Task: estimate the r2SCAN+U result for Fe2GaO4 (C2/c).
Answer: atomic volume 10.6 Å^3/atom

Q: What does DFT-r2SCAN give for TiPd4Au3 (I4/mmm)?
A: The atomic volume is 15.8 Å^3/atom.

Q: What does DFT-r2SCAN give for Pd8BiTe2 (Cm)?
A: The atomic volume is 17.7 Å^3/atom.

Task: estimate the r2SCAN+rVV10 result for Y2SnTe (I4_1/amd).
Answer: atomic volume 29.6 Å^3/atom

Task: estimate the r2SCAN+U result for CuRhO3 (Cmmm).
Answer: atomic volume 10.4 Å^3/atom

Q: What does DFT-r2SCAN give for NbNiAl (Imma)?
A: The atomic volume is 14.0 Å^3/atom.

Q: What does DFT-r2SCAN give for LaPtCuGa5 (Imm2)?
A: The atomic volume is 18.1 Å^3/atom.

Task: estimate the DFT-r2SCAN result for PdPt2Ag6 (C2/m).
Answer: atomic volume 16.6 Å^3/atom

Task: estimate the DFT-r2SCAN result for Ca2Mg5As3N2 (I4/mmm).
Answer: atomic volume 17.5 Å^3/atom

Q: What does r2SCAN+rVV10 give for ZnIn2Po4 (I-4)?
A: The atomic volume is 36.0 Å^3/atom.

Q: What does r2SCAN+rVV10 give for NaZn2AlSe4 (I-42m)?
A: The atomic volume is 24.2 Å^3/atom.

Task: estimate the DFT-r2SCAN result for FeB4 (P6_3/mmc).
Answer: atomic volume 7.2 Å^3/atom
Measurements on FeB4 (Pnnm) find a volume of 7.28 Å³/atom (diffraction).

Q: What does DFT-r2SCAN give for Mo2NiRh6 (C2/m)?
A: The atomic volume is 13.7 Å^3/atom.

Q: What does DFT-r2SCAN give for NaPb3 (Pm-3m)?
A: The atomic volume is 29.3 Å^3/atom.
Experiment gives NaPb3 (Pm-3m) a volume of 29.13 Å³/atom (diffraction).

Task: estimate the r2SCAN+U+rVV10 result for Rb3MnCl5 (I4/mcm).
Answer: atomic volume 29.9 Å^3/atom

Q: What does DFT-r2SCAN give for Sc4Ru3Si (P4/mmm)?
A: The atomic volume is 16.6 Å^3/atom.